Calculated properties

When HfPtSi (hafnium platinum silicide) in F-43m is calculated with HSE06, the computed smallest direct gap is 2.847 eV. We ran GW (G0W0@LDA) on ordered In0.5Ga0.5P in P3m1 (-0.8% (0001) biaxial strain) and found that its computed smallest direct gap is 1.115 eV. When unstrained In0.5Ga0.5P (alloy, F-43m) is measured, the band gap is 1.9 eV (295 K). We ran PBE0@PBE on a 2D sheet of AsSbSTe2 and found that its computed smallest direct gap is 1.861 eV. We ran r2SCAN on hexagonal potassium antimonide (at 4.5 GPa) and found that its computed smallest direct gap is 1.204 eV. When K3Sb (α, P63/mmc) at ambient pressure is measured, the band gap is 1.1 eV. We ran HSE06 on Al4TeSeS2 in P3m1 (uniaxially strained by +3% along [11-20]) and found that its computed smallest direct gap is 1.728 eV. We ran HSE06@PBE on spinel tin nitride (at 12 GPa) and found that its computed smallest direct gap is 2.156 eV. As measured, Sn3N4 (Fd-3m) at ambient pressure has a band gap of 1.6 eV (powder, soft X-ray absorption and emission spectroscopy). We ran PBE on Sc2InN3 (scandium indium nitride) in Immm (uniaxially strained by -2.4% along [100]) and found that its computed smallest direct gap is 1.677 eV. We ran r2SCAN+rVV10 on ordered Ti0.5Hf0.5Se2 in P-3m1 (remark: doubtful: the gap is so narrow that the bands may be crossed or inverted) and found that its computed smallest direct gap is 0.321 eV. When ordered Hg0.5Cd0.5Se in P6_3mc is calculated with HSE06, the computed smallest direct gap is 0.598 eV. We ran GW (G0W0@PBE) on ordered ZnS0.5Se0.5 in P3m1 and found that its computed smallest direct gap is 2.693 eV. We ran GW (G0W0@PBE) on ScTaO4 (scandium tantalate) in P-4m2 and found that its computed smallest direct gap is 4.353 eV. When half-Heusler titanium cobalt antimonide (uniaxial ε_[110] = +2.4%, ε_⊥ = 0) is calculated with PBE0, the computed smallest direct gap is 3.117 eV. When ordered WSe1.25Te0.75 in Pm is calculated with LDA, the computed smallest direct gap is 0.907 eV. When SrTiO3 (STO) in P6_3/mmc is calculated with PBEsol0 (remark: doubtful: differences from other cells or methods may come from unequal k-meshes, smearings or other settings), the computed smallest direct gap is 4.028 eV. When SrTiO3 (Pm-3m) is measured, the smallest direct gap is 3.74 eV (photoelectrolysis quantum efficiency). We ran HSEsol on double perovskite barium indium tantalate and found that its computed smallest direct gap is 5.806 eV. We ran HSE06@PBE on a 2D sheet of PtTe2 (platinum ditelluride) and found that its computed smallest direct gap is 1.448 eV. When S (sulfur) in P3_121 is calculated with B3PW91, the computed smallest direct gap is 3.223 eV. We ran r2SCAN on a 2D sheet of WTe2 (tungsten ditelluride) (uniaxial strain ε_yy = +1.6%, y in-plane and ⊥ shortest lattice vector) and found that its computed smallest direct gap is 1.254 eV. When gamma-Zn3P2O8 in P2_1/c (uniaxially strained by +1% along [010]) is calculated with PBEsol, the computed smallest direct gap is 3.703 eV. When Zn2Cl3Br in P3m1 is calculated with PBE0@PBE, the computed smallest direct gap is 5.242 eV. We ran r2SCAN0 on Cu4In3GaO8 (copper indium gallium oxide) in P2/m (at 12 GPa) and found that its computed smallest direct gap is 3.201 eV. When alpha-zinc thioaluminate (uniaxially strained by -0.8% along [110]) is calculated with HSE06@PBE, the computed smallest direct gap is 3.364 eV. We ran PBEsol on ordered Ga0.5Al0.5As in Pmn2_1 and found that its computed smallest direct gap is 1.123 eV. When SiO2 (silica) in I-4 is calculated with PBE+D3, the computed smallest direct gap is 5.665 eV. In the lab, SiO2 (P42/mnm) shows an optical gap of 8.75 eV (single crystal, 290 K, optical absorption threshold). We ran r2SCAN+D3(BJ) on B4N3P in R-3m (+3% shear strain between [1-100] and [11-20]) and found that its computed smallest direct gap is 3.132 eV. We ran GW (G0W0@LDA) on tetragonal BTO in P4mm and found that its computed smallest direct gap is 3.780 eV. As measured, it has a smallest direct gap of 3.13 eV (tetragonal, single crystal, 298 K, from k^2 extrapolation, optical absorption edge). We ran HSE06+D3(BJ) on alpha-PbO2-type GeO2 in Pbcn and found that its computed smallest direct gap is 3.773 eV. Measurements on GeO2 (rutile, P42/mnm) find an optical gap of 5.35 eV (direct-allowed transition). When SrCaZr2O6 in I-42m is calculated with LDA, the computed smallest direct gap is 3.733 eV. When W2MoO9 (tungsten molybdenum oxide) in Cmmm (-1.5% (010) biaxial strain) is calculated with HSE06@PBE, the computed smallest direct gap is 2.621 eV. We ran HSEsol on HfSc2GeO7 in Cmc2_1 (constrained to the Sc2TiGeO7 lattice) and found that its computed smallest direct gap is 4.714 eV. We ran r2SCAN on Ga2AlN3 in P3m1 and found that its computed smallest direct gap is 2.613 eV. In experiments on Ga2AlN3 (alloy, P63mc), the band gap is 4.09 eV (film, photoluminescence peak). We ran GW (G0W0@PBE) on ordered SnS0.5Se0.5 in Pmn2_1 (at 4 GPa) and found that its computed smallest direct gap is 0.892 eV.